Simulation summary

A freestanding sheet of Bi2Te3 (R-3m) (1L nanosheet) was studied in GLLB-SC, where its calculated Eg^dir equals 2.081 eV. Experiment gives bulk Bi2Te3 (R-3m) a smallest direct gap of 0.18 eV.

Within PBE0@PBE, 3C-SiC (F-43m) is found to have a calculated Eg^dir of 6.393 eV. As measured, it has a smallest direct gap of 6.0 eV (cubic, 300 K).

The (11-20) surface of In2CTe (R3m) (slab thickness = 7.9 Å) was studied in PBEsol, where its calculated Eg^dir equals 0.769 eV.

Within HSE06@PBE, fluorite CdF2 is found to have a calculated Eg^dir of 5.615 eV. Measurements on it find a smallest direct gap of 8.7 eV.

The (010) surface of ordered Hf0.5Zr0.5O2 (Pmmn) (slab thickness = 8.9 Å) was studied in PBE0@PBE, where its calculated Eg^dir equals 5.707 eV.

The (010) surface of ordered Ga0.25Al0.75As (Cm) (slab thickness = 4.0 Å) was studied in HSE06@PBE, where its calculated Eg^dir equals 2.744 eV. Experimentally, bulk Ga0.25Al0.75As (alloy, F-43m) has a smallest direct gap of 2.42 eV (300 K, Schottky barrier photoresponse).

The (11-20) surface of Al2CO (P-6m2) (slab thickness = 8.6 Å) was studied in r²SCAN+rVV10, where its calculated Eg^dir equals 2.858 eV.

A sheet of ZrSnS4 (P2/m) (1 layer) was studied in HSEsol, where its calculated Eg^dir equals 1.727 eV.

A freestanding sheet of TiSn2S3Se3 (R3) (1L nanosheet) was studied in HSE06, where its calculated Eg^dir equals 1.362 eV.

The (010) surface of GeSi2N4 (P21/m) (7.5 Å film) was studied in PBE0@PBE, where its calculated Eg^dir equals 2.941 eV.

Within LDA, ordered GeS0.25Se0.25Te0.5 (Pm) is found to have a calculated Eg^dir of 0.194 eV.

Within PBE0@PBE, K3P (P63/mmc) is found to have a calculated Eg^dir of 1.792 eV.

Within HSE06@PBE, InGaAlN3 (Cm) is found to have a calculated Eg^dir of 2.428 eV.

rock-salt RbF (Fm-3m) was studied in PBE+D3, where its calculated Eg^dir equals 5.555 eV. As measured, it has a band gap of 10.4 eV.

The (110) surface of zinc-blende SiGe (F-43m) (5.9 Å film, hydrogen-capped) was studied in GLLB-SC, where its calculated Eg^dir equals 2.343 eV.

The (110) surface of chalcopyrite AgGaSe2 (I-42d) (6.3 Å film) was studied in r²SCAN, where its calculated Eg^dir equals 1.631 eV. Experiment gives bulk AgGaSe2 (chalcopyrite, I-42d) a band gap of 1.83 eV (300 K).

The (10-10) surface of ZrSiC2 (P63mc) (slab thickness = 8.5 Å) was studied in PBE, where its calculated Eg^dir equals 0.417 eV.

Within PBE, wurtzite MgTe (P63mc) is found to have a calculated Eg^dir of 2.365 eV. In the lab, MgTe (P63mc) shows a band gap of 3.49 eV (β, wurtzite, direct).

The (11-20) surface of LiCuClBr (P3m1) (slab thickness = 3.9 Å) was studied in HSE06, where its calculated Eg^dir equals 4.131 eV.

The (110) surface of chalcopyrite BeSnP2 (slab thickness = 7.6 Å) was studied in PBEsol, where its calculated Eg^dir equals 1.052 eV.

The (11-20) surface of GeSiCSn (P3m1) (slab thickness = 7.5 Å) was studied in LDA (remark: doubtful: the gap is so narrow that the bands may be crossed or inverted), where its calculated Eg^dir equals 0.094 eV.

The (0001) surface of α-quartz SiO2 (P3221) (slab thickness = 9.1 Å) was studied in HSE06@PBE, where its calculated Eg^dir equals 5.601 eV. When bulk SiO2 (P42/mnm) is measured, the optical gap is 8.75 eV (single crystal, 290 K, optical absorption threshold).

Within HSE06@PBE, a freestanding sheet of HgPSe3 (C2/c) (2L) is found to have a calculated Eg^dir of 2.052 eV.

Within PBE0@PBE, the (110) surface of MgO (Fm-3m) (6.0 Å film) is found to have a calculated Eg^dir of 4.278 eV. Measurements on bulk MgO (magnesia, Fm-3m) find a band gap of 7.8 eV.

6H-PbI2 (P3m1) was studied in HSE06@PBE, where its calculated Eg^dir equals 2.814 eV. When PbI2 (hexagonal, P-3m1) is measured, the band gap is 2.57 eV.

Within PBE+D3(BJ), a freestanding sheet of Sb2SSeTe (R3m) (2L) is found to have a calculated Eg^dir of 0.501 eV.

The (100) surface of zircon-type ThGeO4 (slab thickness = 10.9 Å) was studied in HSE06+D3(BJ), where its calculated Eg^dir equals 5.405 eV.

cadmoselite (CdSe) was studied in PBE, where its calculated Eg^dir equals 0.650 eV. Measurements on CdSe (P63mc) find a band gap of 1.75 eV (hexagonal).

Within PBEsol, the (010) surface of LiSrSb (Pnma) (slab thickness = 7.1 Å) is found to have a calculated Eg^dir of 1.159 eV.

HfZrS4 (P2/m) was studied in HSE06@PBE, where its calculated Eg^dir equals 1.813 eV.

Within PBE0@PBE, In2Ga2SSe3 (Cm) is found to have a calculated Eg^dir of 1.864 eV.

A freestanding sheet of PbZrS2F2 (P4mm) (1L nanosheet) was studied in HSE06@PBE, where its calculated Eg^dir equals 2.888 eV.